Simulation summary

We ran LDA on cubic Pt₃Al ((110)-plane biaxial strain: +1.6%) and found that its volume per atom is 15 Å^3/atom.
We ran B3LYP on Cu2ZnSiS2Te2 [C2] and found that its volume per atom is 23 Å^3/atom.
We ran LDA on tetragonal Hf₄PbGeAs₆ [No. 121] and found that its volume per atom is 19 Å^3/atom.
We ran optPBE-vdW on tetragonal Ge₃Si [No. 115] and found that its volume per atom is 23 Å^3/atom.
When cubic ZnCd₃Se₄ [No. 215] is calculated with GGA-PBEsol, the volume per atom is 27 Å^3/atom.
When orthorhombic Ta₃MoCo₂ [No. 42] is calculated with r²SCAN, the volume per atom is 15 Å^3/atom.
When RuZnGa2 [P4/mmm] is calculated with GAM, the volume per atom is 14 Å^3/atom.
When tetragonal PbS₂ [No. 140] (uniaxial strain ∥ [100]: +2.4%) is calculated with GGA-PBEsol, the volume per atom is 23 Å^3/atom.
When anatase HfO₂ is calculated with BEEF-vdW, the volume per atom is 14 Å^3/atom. Measurements on HfO2 (P21/c) find a volume of 11.53 Å³/atom (diffraction).
When hexagonal Lu₄SnN₂S [No. 187] is calculated with AM05, the volume per atom is 17 Å^3/atom.
We ran BEEF-vdW on rhombohedral BaSbO₃ [No. 148] ((112̄0)-plane biaxial strain: -2.25%) and found that its volume per atom is 15 Å^3/atom.
When rhombohedral Sc₂PC [No. 166] is calculated with N12, the volume per atom is 15 Å^3/atom.
When monoclinic Cu₄Mg₂SiGeS₈ [No. 6] is calculated with GGA-PBEsol, the volume per atom is 19 Å^3/atom.
When Li2O [Pnma] (-0.8% uniaxial strain along [100]) is calculated with GGA-PBEsol, the volume per atom is 8 Å^3/atom. In the lab, unstrained Li2O (Fm-3m) shows a volume of 8.22 Å³/atom (diffraction).
When tetragonal CoSb₂ [No. 140] is calculated with MS-B86bl, the volume per atom is 19 Å^3/atom.
When ZrTiGe [P4/nmm] is calculated with HSE06, the volume per atom is 18 Å^3/atom.